## SrLuAl4Ge4 [P2/m, #10], +0.8% biaxial strain parallel to (001)
PBEsol results
density of electronic states g(E) within roughly 0.2 eV on either side of the Fermi level: 0.221 states/eV per atom

## CoNi3Si4 [R3, #146], +2% biaxial strain parallel to (0001)
MACE-MPA-0 (machine-learned potential) results
average volume per atom: 11 Å^3/atom

## HfVRe [Imma], +2% uniaxial strain along [100]
PBE results
calculated electronic band gap: 0.0 eV

## Ge4InBi3Te10 [Pm]
LAK results
remark: doubtful: the gap is so narrow that the bands may be inverted
harmonic average of the effective mass of holes over crystal directions: 0.174 m₀

## Pb2ZrRuO6 [P4/mmm, #123]
MACE-MPA-0 (machine-learned potential) results
average volume per atom: 14 Å^3/atom

## BaNiF4 [Cmc2_1, #36]
optB88-vdW results
maximum spin magnetic moment on a single atom: 1.689 μB
measured: ordered moment 1.96 μB (orthorhombic, for Ni, 4.2 K)

## CdHg2Se3 [P3m1]
SevenNet-0+D3(BJ) (machine-learned potential) results
remark: without LO-TO splitting
maximum zone-center phonon frequency (no LO-TO splitting): 179 1/cm

## SiO2 [Ima2, #46], +2% axial strain along [100] at fixed cross-section
PBEsol results
calculated direct band gap: 5.856 eV
measured: unstrained SiO2 (P42/mnm): optical gap 8.75 eV (single crystal, 290 K, optical absorption threshold)

## Al3P2As [Imm2, #44], uniaxial strain ε = +1% along [001]
AM05 results
average volume per atom: 21 Å^3/atom

## InAlO3 [R32, #155]
LDA results
calculated electronic band gap: 2.5 eV

## MoSe2, sheet
MACE-MPA-0 (machine-learned potential) results
average in-plane Young's modulus Y_2D: 99.13 N/m

## MgGe2WO5 [P3m1]
LDA results
remark: doubtful: it includes the strain energy of another functional's geometry
formation energy: -1.6 eV per atom

## GeVCSn [Pmm2]
PBE results
lowest Γ-point phonon frequency excluding acoustic modes (imaginary reported as negative): -40.21 1/cm

## ordered Zr0.5Ti0.5O2 [Cm, #8], -2.4% biaxial strain parallel to (010)
AM05 results
calculated direct band gap: 3.013 eV
measured: unstrained Zr0.5Ti0.5O2 (alloy, Pbcn): band gap 3.65 eV (diffuse reflectance at room temperature)

## LaRh3 [R-3m], at 3 GPa
PBEsol results
density of electronic states g(E) within roughly 0.4 eV on either side of the Fermi level: 0.926 states/eV per atom

## wurtzite InP [P63mc]
HSE03 results
calculated electronic band gap: 1.1 eV
measured: InP (P63mc): band gap 1.42 eV (nanostructure, 300 K, photoluminescence)